First-principles data

According to DFT-PBEsol, VWB$_4$ [Pmmm] has an atomic volume of 8.2 Å³/atom.

According to SCAN+rVV10, Li2MgCl4 [Cmmm] has an atomic volume of 18.8 Å³/atom.

According to HSE06+D3(BJ), C$_7$H$_3$F$_2$N [P2$_1$/m] has a formation energy per atom of -0.23 eV per atom.

According to DFT-HSE06, Cs3RbNa2BiAs [P3m1] has an atomic volume of 43.6 Å³/atom.

According to DFT-r2SCAN, Ba$_2$InGaO$_5$ [Cm] ((001) biaxial strain, ε = +0.5%) has a computed energy gap of 2.46 eV.

At the MS-PBEl level, Sc$_2$PdCu [P4/mmm] shows an atomic volume of 17.7 Å³/atom.

According to DFT-r2SCAN, ScNiGa [P-62m] (-3% uniaxial strain along [1-100]) has a tension-positive uniaxial stress of -3.723 GPa.

At the SevenNet-0 (machine-learned potential) level, NaCuZrSe$_3$ [Cmcm] (remark: without LO-TO splitting) shows a top zone-centre optical mode of 198 cm-1.

At the DFT-r2SCAN level, Au$_2$Al [P6$_3$/mmc] shows a ρ$_{calc}$ of 14.07 g cm⁻³, a mean nearest-neighbour distance of 2.676 Å, an a of 4.514 Å, a unit cell dimension c of 5.628 Å and an average distance from the Au site to its first coordination shell of 2.896 Å.

According to DFT-HSE06, MnPd2 [Cmcm] (remark: not the ground state) has a computed energy gap of 0.00 eV.

At the revTPSS level, CrMoO$_6$ [P4/mmm] (cell parameters taken from WMoO$_6$) shows a computed energy gap of 0.00 eV.

According to SevenNet-l3i5 (machine-learned potential), BaSc$_4$O$_7$ [Pmmn] has a bulk elastic modulus of 85 GPa.

According to DFT-HSE06, Cs$_2$SiS$_3$ [C2/m] (uniaxial strain ∥ [100]: +3%) has an atomic volume of 34.9 Å³/atom.

According to PET-MAD-S 1.6 (machine-learned potential), PbSn$_2$ZnTe$_4$ [P4mm] has an atomic volume of 31.3 Å³/atom.

According to DFT-r2SCAN, NaScTe$_2$ [P6$_3$/mmc] has a direction-averaged hole mass m$_h$ (harmonic mean) of 0.308 m0.

According to DFT-PBEsol, BaCdMnZn2As2O2 [I4mm] has an electronic density of states near the Fermi level (within about 0.2 eV) of 0.168 states/eV per atom, a spin polarization near the Fermi level of 25.31 % and a largest local spin magnetic moment μ$_{spin}$ of 3.924 μB.

At the DFT-PBEsol level, Al$_2$SbP [I$\bar{4}$2d] (under 1 GPa) shows an atomic volume of 25.3 Å³/atom.

According to PBEsol+DMFT, Ba$_2$Nb$_5$O$_9$ [P4/mmm] ((100) biaxial strain, ε = +1.5%) has a largest local d moment surviving at long times in the paramagnet of 0.151 μB, a maximum instantaneous local moment of a d shell of 1.556 μB and a m*/m$_{band}$ of 1.159.

According to PET-OMat-S (machine-learned potential), Li$_2$CdSiTe$_4$ [I$\bar{4}$2m] (uniaxial strain ∥ [001]: -0.75%) has a strain energy per atom of 0.146 meV atom⁻¹ and a tension-positive uniaxial stress of -0.203 GPa.

According to DFT-HSE06, Pb3Cd2S3Te2 [R3m] (+3% uniaxial strain along [1-100]) has a computed min. direct gap of 1.543 eV, a strain energy per atom of -0.742 meV atom⁻¹ and a tension-positive uniaxial stress of -0.241 GPa.

According to SevenNet-l3i5 (machine-learned potential), La$_2$HfSn$_2$ [Immm] has a G$_{VRH}$ of 24.31 GPa, a Hill-averaged Young's modulus of 63.47 GPa, a Poisson's ratio (Hill) of 0.306, a longitudinal wave speed c$_L$ in a polycrystal of 3.394 km s⁻¹, a transverse sound velocity v$_t$ of the polycrystalline aggregate of 1.795 km s⁻¹ and an elastic Debye temperature θ$_D$ of 191.1 K.

At the DFT-r2SCAN level, Sr3SiO [Pnma] (+2.4% biaxial strain in the (001) plane, other dimensions held) shows a computed energy gap of 0.67 eV. In the lab, Sr3SiO (Pnma) shows an optical gap of 0.84 eV (from a Tauc plot for a direct gap, at room temperature, by diffuse reflectance, on a pressed powder).

At the DFT-HSE06 level, Cu$_2$GaAlS$_4$ [I$\bar{4}$] shows an atomic volume of 18.8 Å³/atom.

At the DFT-r2SCAN level, Ti3HfMn4 [Fmmm] (remark: doubtful: the average over energy may be far from the value at the Fermi level itself, and can even change the other way) shows an electronic density of states near the Fermi level (within about 0.4 eV) of 0.903 states/eV per atom.

At the PET-OMAD-S (machine-learned potential) level, LiAl$_2$B$_6$ [P6/mmm] shows a G$_{VRH}$ of 122.8 GPa, a Hill-averaged Young's modulus of 298.7 GPa, a c$_{11}$ of 554.1 GPa, a c$_{12}$ of 84.45 GPa, a c$_{13}$ of -0.21 GPa and a c$_{33}$ of 362.0 GPa.

According to DFT-PBEsol, CaCo3CuB [P6/mmm] (+1.5% biaxial strain in the (0001) plane) has an electronic density of states near the Fermi level (within about 0.4 eV) of 1.120 states/eV per atom, a spin polarization near the Fermi level of -61.79 %, a largest local spin magnetic moment μ$_{spin}$ of 0.886 μB, a strain energy per atom of 3.291 meV atom⁻¹ and a half-trace of the in-plane stress tensor (compression negative) of 2.724 GPa.

At the DFT (LDA) level, MnPt$_4$Li$_3$ [Pmmm] shows an electronic density of states near the Fermi level (within about 0.2 eV) of 0.517 states/eV per atom, a spin polarization near the Fermi level of 12.78 % and a largest local spin magnetic moment μ$_{spin}$ of 3.535 μB.

At the BEEF-vdW level, Au$_2$CuSn$_4$ [R$\bar{3}$m] shows an atomic volume of 24.4 Å³/atom.

According to HSE06+D3(BJ), Nb2ReS6 [Cm] has a computed energy gap of 0.00 eV.

According to SCAN, Mg4TeSeS10 [P-1] (at 3 GPa) has an electronic density of states near the Fermi level (within about 0.4 eV) of 0.193 states/eV per atom.

At the rSCAN level, Ru$_2$CoAl [P4/mmm] shows an electronic density of states near the Fermi level (within about 0.2 eV) of 0.770 states/eV per atom, an average Fermi velocity of 3.601 10⁵ m/s, a spin polarization near the Fermi level of 1.41 % and a largest local spin magnetic moment μ$_{spin}$ of 2.039 μB.

At the DFT (LDA) level, GeSb$_2$ [Pbam] shows an electronic density of states near the Fermi level (within about 0.4 eV) of 0.133 states/eV per atom.